DFT results

Task: estimate the r²SCAN+U result for paramontroseite vanadium dioxide.
Answer: largest atomic moment 0.88 μB, magnetisation 0.36 T, size of the spin polarisation at Fermi level 100 % and lead of parallel spins over the best other order 10 meV per magnetic atom

Task: estimate the r²SCAN+U result for Ni13VO16 (P4/mmm) (remark: the magnetic order is undecided).
Answer: largest atomic moment 1.67 μB and magnetisation 0.04 T

Task: estimate the r2SCAN result for TlFe3Te3 (#11).
Answer: largest atomic moment 3.03 μB, magnetisation 0.61 T, size of the spin polarisation at Fermi level 21 % and lead of parallel spins over the best other order 28.5 meV per magnetic atom

Q: What does r2SCAN give for Re3CoOs (#51)?
A: The largest atomic moment is 1.26 μB, the magnetisation is 0.00 T, the size of the spin polarisation at Fermi level is 0.00 % and the lead of parallel spins over the best other order is -73 meV per magnetic atom.

Task: estimate the r2SCAN result for Mn5Ni2Bi4 (F-43m).
Answer: largest atomic moment 4.20 μB, magnetisation 1.17 T, size of the spin polarisation at Fermi level 4 % and lead of parallel spins over the best other order 10 meV per magnetic atom

Task: estimate the r2SCAN result for V3O4 (I-43m).
Answer: largest atomic moment 1.61 μB, magnetisation 0.00 T and lead of parallel spins over the best other order -174 meV per magnetic atom

Task: estimate the r2SCAN result for CoPd5 (#65).
Answer: largest atomic moment 2.36 μB, magnetisation 0.53 T, size of the spin polarisation at Fermi level 53 % and lead of parallel spins over the best other order 61 meV per magnetic atom

Q: What does r²SCAN+U give for CrVO3 (#161) (remark: the magnetic order is undecided)?
A: The largest atomic moment is 2.39 μB, the magnetisation is 0.00 T and the lead of parallel spins over the best other order is -29 meV per magnetic atom.

Task: estimate the r2SCAN result for K4NaCo12Te12 (#65).
Answer: largest atomic moment 2.05 μB, magnetisation 0.00 T, size of the spin polarisation at Fermi level 0.00 % and lead of parallel spins over the best other order -30 meV per magnetic atom

Task: estimate the r2SCAN result for La4Sn2O (I4/mmm).
Answer: largest atomic moment 0.19 μB, magnetisation 0.09 T and size of the spin polarisation at Fermi level 47 %

Q: What does r2SCAN give for Co2Pt6BeSi3 (F-43m)?
A: The largest atomic moment is 1.11 μB, the magnetisation is 0.00 T, the size of the spin polarisation at Fermi level is 0.00 % and the lead of parallel spins over the best other order is -25 meV per magnetic atom.

Q: What does r²SCAN+U give for Ba4Sr4PbFe4Hf2O16Br6 (P-4m2)?
A: The largest atomic moment is 3.82 μB, the magnetisation is 0.00 T and the lead of parallel spins over the best other order is -167 meV per magnetic atom.

Q: What does r2SCAN give for Ca3FeSb (#221)?
A: The largest atomic moment is 2.15 μB, the magnetisation is 0.00 T, the size of the spin polarisation at Fermi level is 0.00 % and the lead of parallel spins over the best other order is -15 meV per magnetic atom.

Q: What does r2SCAN give for LiTaFe2Si2 (P-3m1)?
A: The largest atomic moment is 2.28 μB, the magnetisation is 0.00 T, the size of the spin polarisation at Fermi level is 0.00 % and the lead of parallel spins over the best other order is -94 meV per magnetic atom.

Q: What does r2SCAN give for LiMn2Te3 (#160) (remark: the magnetic order is undecided)?
A: The largest atomic moment is 4.29 μB, the magnetisation is 0.29 T and the size of the spin polarisation at Fermi level is 100 %.

Task: estimate the r²SCAN+U result for lanthanum chromate(V) (#14) (remark: the magnetic order is undecided).
Answer: largest atomic moment 0.77 μB, magnetisation 0.14 T and lead of parallel spins over the best other order 2 meV per magnetic atom

Task: estimate the r2SCAN result for HgMnO3 (R-3c).
Answer: largest atomic moment 2.49 μB, magnetisation 0.00 T and lead of parallel spins over the best other order -16 meV per magnetic atom

Measurements on BeCr2O4 (Pnma) find an ordered moment of 1.55 μB (for Cr, 4.2 K, Cr I site).
Task: estimate the r²SCAN+U result for BeCr2O4 (Fd-3m).
Answer: largest atomic moment 2.38 μB, magnetisation 0.00 T and lead of parallel spins over the best other order -128 meV per magnetic atom

As measured, CuO (C2/c) has an ordered moment of 0.65 μB (for Cu).
Q: What does r²SCAN+U give for cupric oxide (#57)?
A: The largest atomic moment is 0.64 μB, the magnetisation is 0.00 T and the lead of parallel spins over the best other order is -59 meV per magnetic atom.

Q: What does r2SCAN give for Bi4Ta6Nb12O13 (#123) (remark: the magnetic order is undecided)?
A: The largest atomic moment is 0.27 μB, the magnetisation is 0.02 T, the size of the spin polarisation at Fermi level is 2 % and the lead of parallel spins over the best other order is 0.0 meV per magnetic atom.

Measurements on Ni2SiO4 (Pnma) find an ordered moment of 2.03 μB (for Ni, 2 K, neutron powder diffraction).
Task: estimate the r²SCAN+U result for Ni2SiO4 (Pnma).
Answer: largest atomic moment 1.72 μB, magnetisation 0.00 T and lead of parallel spins over the best other order -4 meV per magnetic atom

Task: estimate the r²SCAN+U result for MgMnTi2O6 (#146).
Answer: largest atomic moment 4.14 μB, magnetisation 0.00 T and lead of parallel spins over the best other order -3 meV per magnetic atom

Task: estimate the r2SCAN result for ScMnCo2Si2 (#11).
Answer: largest atomic moment 3.58 μB, magnetisation 0.00 T, size of the spin polarisation at Fermi level 0.00 % and lead of parallel spins over the best other order -31 meV per magnetic atom

Task: estimate the r2SCAN result for Ti3Si (#82).
Answer: largest atomic moment 0.40 μB, magnetisation 0.00 T, size of the spin polarisation at Fermi level 0.00 % and lead of parallel spins over the best other order -5.5 meV per magnetic atom

Q: What does r²SCAN+U give for AlCrF6 (#148) (remark: the magnetic order is undecided)?
A: The largest atomic moment is 2.41 μB, the magnetisation is 0.39 T and the lead of parallel spins over the best other order is 0.0 meV per magnetic atom.

Task: estimate the r2SCAN result for Fe3GaAsTe3 (#164) (remark: the magnetic order is undecided).
Answer: largest atomic moment 2.91 μB, magnetisation 0.45 T, size of the spin polarisation at Fermi level 21 % and lead of parallel spins over the best other order 0.0 meV per magnetic atom

Q: What does r²SCAN+U give for MnCrVO6 (#4)?
A: The largest atomic moment is 2.53 μB, the magnetisation is 0.00 T and the lead of parallel spins over the best other order is -16 meV per magnetic atom.

When Lu2CoMnO6 (P21/c) is measured, the saturation moment per atom is 0.6 μB (monoclinic double perovskite, ceramic, in a saturating field, 0.5 K, pulsed-field extraction magnetometry).
Q: What does r²SCAN+U give for Lu2CoMnO6 (#14)?
A: The largest atomic moment is 2.72 μB, the magnetisation is 0.66 T and the lead of parallel spins over the best other order is 6 meV per magnetic atom.

Q: What does r2SCAN give for Ba4TiTa3O12 (#123)?
A: The largest atomic moment is 0.39 μB, the magnetisation is 0.03 T and the size of the spin polarisation at Fermi level is 18 %.

Task: estimate the r2SCAN result for TiNbO2 (#166) (remark: the magnetic order is undecided).
Answer: largest atomic moment 0.07 μB, magnetisation 0.03 T, size of the spin polarisation at Fermi level 21 % and lead of parallel spins over the best other order 1 meV per magnetic atom

Q: What does r2SCAN give for MnFeNi2B4 (#25) (remark: the magnetic order is undecided)?
A: The largest atomic moment is 2.09 μB, the magnetisation is 0.00 T, the size of the spin polarisation at Fermi level is 0.00 % and the lead of parallel spins over the best other order is -11.7 meV per magnetic atom.

Experimentally, K2V3O8 (P4bm) has an ordered moment of 0.72 μB (single crystal, for V, 1.6 K, single-crystal neutron diffraction).
Q: What does HSE06 give for K2V3O8 (#18) (remark: the magnetic order is undecided)?
A: The largest atomic moment is 0.67 μB, the magnetisation is 0.05 T and the lead of parallel spins over the best other order is 0.0 meV per magnetic atom.